Calculated properties

compound, symmetry, system, experiment, functional, remark, result
In2SnSe4, No. 12, -, -, HISS+SOC, -, calculated minimum direct band gap 1.121 eV
SrPbF6, R-3m, -, -, PET-MAD-S 1.6+D3(BJ) (machine-learned potential), doubtful: the cell is unstable against strain in DFT, elastic stiffness constant C11 72.79 GPa; elastic stiffness constant C12 70.64 GPa; elastic stiffness constant C13 34.80 GPa; elastic stiffness constant C33 139.6 GPa; elastic stiffness constant C44 11.69 GPa
W4SiC2P, P-6m2, -, -, HISS+SOC, -, average DOS within approximately ±0.2 eV of the Fermi level 0.420 states/eV per atom
β-YAl3, R-3m, -, "YAl3 (P63/mmc): formation enthalpy -186 kJ/mol, or -0.481 eV per atom (give or take 0.019, at 298 K, by high-temperature Calvet calorimetry)", PBEsol, -, formation energy -0.5 eV/atom
Ba2CaO3, No. 15, [001]–[010] shear strain: +2.4%, -, PBEsol, -, ε_s 24
CaGa3Al, I4mm, at 2 GPa, -, MACE-MPA-0 (machine-learned potential), -, V/N 20 Å^3/atom
RbNbSe3, No. 36, biaxially strained by +2% in the (001) plane, -, HSE06, -, calculated minimum direct band gap 0.572 eV; E_strained − E_unstrained 2.296 meV/atom; mean biaxial stress (tension positive) 0.581 GPa
CdIn2SnN4, I-42m, -, -, PBEsol, -, shear modulus (VRH average) 50.19 GPa; Hill Young's modulus E_H 133.8 GPa; elastic stiffness constant C11 170.2 GPa; elastic stiffness constant C12 114.5 GPa; elastic stiffness constant C13 115.4 GPa; elastic stiffness constant C33 166.0 GPa
BaPtTe6, P-1, -, -, HSE06, -, calculated minimum direct band gap 1.098 eV
NiZnTe, No. 129, -, -, HSE06, -, average DOS within approximately ±0.2 eV of the Fermi level 0.102 states/eV per atom; shear modulus (VRH average) 26.60 GPa; Hill Young's modulus E_H 72.60 GPa; elastic stiffness constant C11 144.9 GPa; elastic stiffness constant C12 53.48 GPa; elastic stiffness constant C13 61.37 GPa
RbTlCuAuI4, No. 5, -, -, r²SCAN, -, V/N 40 Å^3/atom
PbZrP2O8, No. 164, -, -, PBEsol, doubtful, average electron effective mass 1.04 m_0
LaRhSi2, R-3m, -, -, PET-OMAD-S (machine-learned potential), -, shear modulus (VRH average) 48.87 GPa; Hill Young's modulus E_H 128.5 GPa; elastic stiffness constant C11 204.7 GPa; elastic stiffness constant C12 109.9 GPa; elastic stiffness constant C13 66.01 GPa; elastic stiffness constant C33 166.7 GPa
ordered BaMg0.5Cd0.5Zn2Au2, No. 12, constrained to the Ba2MgInAu4Zn4 lattice, -, HSE06, -, calculated E_gap 0.0 eV
Zr3CN, No. 155, -, -, SevenNet-0 (machine-learned potential), -, V/N 15 Å^3/atom
ordered Ba0.5Sr0.5SO4, No. 164, -, -, PBEsol, -, calculated E_gap 5.1 eV